Computed values

Calculations on the (101) face of Ti2RuNi2Al5 (space group P4/mmm) (5.7 Å thick layer) with DFT-HSE06 yield an E_vac − E_F of 3.9 eV.
With DFT-PBEsol, we obtain for a Zn-on-In substitution in ScCd3InO6 (space group R3m) (1-in-4 replacement) (remark: doubtful: the moment doesn't fit the electron count, so bands are partly filled on this k-mesh) a cell spin magnetic moment of 0.607 Bohr magnetons and a maximum site-projected spin moment of 0.072 Bohr magnetons.
With r2SCAN+rVV10, we obtain for the (001) face of Ta2WC3 (space group I4/mmm) (13.2 Å thick layer) a DOS within ~0.2 eV of E_F of 0.379 states/eV per atom.
Calculations on a N-on-S substitution (site 2 of 7) in ordered NbMoS3.5Se0.5 (space group Pm) (1-in-14 replacement) with r2SCAN+D3(BJ) yield a DOS within ~0.4 eV of E_F of 0.495 states/eV per atom.
Calculations on a (110)-oriented film of ScAuAgGa (thickness ≈ 9 Å, Cu substituted for the outermost Ag) with DFT-r2SCAN yield a DOS within ~0.2 eV of E_F of 0.401 states/eV per atom.
Calculations on orthorhombic MoO3 with DFT-HSE06 yield a calculated largest gap near E_F of 3.076 eV and a calculated HOMO-LUMO energy gap ΔE_HL of 3.076 eV. Experiment gives it a band gap of 3.2 eV (orthorhombic alpha-MoO3).
With PBEsol+DMFT, we obtain for TaCo3 (space group I4/mmm) a calculated E_g of 0.0 eV.
Calculations on ordered Sc2Se2Te0.5S0.5 (space group C2/m) with DFT-HSE06 yield a calculated E_g of 1.9 eV.
Calculations on the (100) face of KAgF5 (space group C2/m) (12.7 Å thick layer) with DFT-HSE06 yield a DOS within ~0.2 eV of E_F of 0.059 states/eV per atom.
Calculations on a neutral Hg vacancy (site 1 of 3) in Hg4Se3Te (space group Pmn21) (32-atom cell, from the pure elements) with DFT (LDA) (remark: doubtful) yield a defect formation enthalpy ΔH_f of 2.3 eV.
Calculations on CaLaCo4 (space group F-43m) with r2SCAN-L yield a DOS within ~0.4 eV of E_F of 1.165 states/eV per atom, a spin polarisation near the Fermi level of -58.65 % and a maximum site-projected spin moment of 1.305 Bohr magnetons.
Calculations on a neutral Ti vacancy (7-fold site) in ordered Zr0.5Ti0.5Si0.5Ge0.5 (space group Pm) (32 atoms per supercell) with DFT-r2SCAN yield a DOS within ~0.4 eV of E_F of 0.425 states/eV per atom.
With DFT-HSE06, we obtain for the (110) face of Ti2NbCN2 (space group I4mm) (6.4 Å thick layer) (remark: doubtful: it includes the strain energy of another functional's geometry) an E_surf of 1.5 J/m2.
With DFT-PBEsol, we obtain for the (100) face of CrFe3Ir4 (space group I4/mmm) (9.3 Å thick layer) (remark: doubtful) a DOS within ~0.2 eV of E_F of 1.146 states/eV per atom, a spin polarisation near the Fermi level of -4.37 % and a maximum site-projected spin moment of 2.706 Bohr magnetons.
Calculations on the (11-20) face of LaY4Se5 (space group R-3m) (4.0 Å thick layer) with r2SCAN+D3(BJ) yield a DOS within ~0.2 eV of E_F of 0.807 states/eV per atom.
With HISS, we obtain for a neutral I self-interstitial in I (space group P2/c) (32 atoms per supercell) (remark: doubtful) a cell spin magnetic moment of 1 Bohr magnetons.